compound & space group & system & theory & result & experiment \\
\hline
Cd2AuInSe4 & I-4 & - & r²SCAN+rVV10 & crystallographic density Dx 6.37 g/cm3; decomposition energy ΔEd (compound minus competing phases) 72 meV/atom; cohesive energy 3.01 eV per atom & - \\
CaMgCu2As2 & P4/nmm & - & hybrid DFT (HSE06) & calculated minimum vertical gap between the valence and conduction bands 0.40 eV; crystallographic density Dx 5.20 g/cm3; decomposition energy ΔEd (compound minus competing phases) 50 meV/atom & - \\
hexagonal intermetallic PrAg4Zn & P6_3mc & - & DFT (r2SCAN) & atomic volume 19.5 Å³ per atom & - \\
tetragonal chromium rhenium oxide (Cr2ReO6) & P4_2/mnm & - & r²SCAN+rVV10 & atomic volume 10.1 Å³ per atom & volume 10.22 Å³/atom (diffraction) \\
cubic intermetallic Th3Ni3Bi4 & I-43d & - & DFT-PBE & formation energy from the elements -0.66 eV per atom & - \\
ZrAl3-type Pd3Tl & I4/mmm & - & DFT (r2SCAN) & formation energy from the elements -0.25 eV per atom & - \\
orthorhombic rubidium potassium iron fluoride (Rb2KFeF5) & Pccn & - & r²SCAN+U & crystallographic density Dx 3.43 g/cm3; decomposition energy ΔEd (compound minus competing phases) 104 meV/atom & - \\
hexagonal intermetallic BaCo2Ga3Al6 & P6/mmm & - & DFT (r2SCAN) & atomic volume 17.7 Å³ per atom & - \\
Co2ScTaN4 & P-3m1 & - & r²SCAN+rVV10 & crystallographic density Dx 7.63 g/cm3; decomposition energy ΔEd (compound minus competing phases) 112 meV/atom; cohesive energy 6.11 eV per atom; D(EF) 0.24 per eV per atom & - \\
rhombohedral cadmium palladium chloride (CdPdCl6) & R3 & species: Cl2 & DFT (r2SCAN) & energy required to liberate one Cl2 molecule 0.79 eV per molecule; first-stage gravimetric Cl2 release capacity 8.2 % & - \\
ZnGeAsP & I212121 & - & DFT (r2SCAN) & magnetic moment per atom 0.00 μ_B/atom & - \\
orthorhombic AlSbCl8 & Cmcm & - & r²SCAN+D4 & calculated minimum vertical gap between the valence and conduction bands 1.72 eV & - \\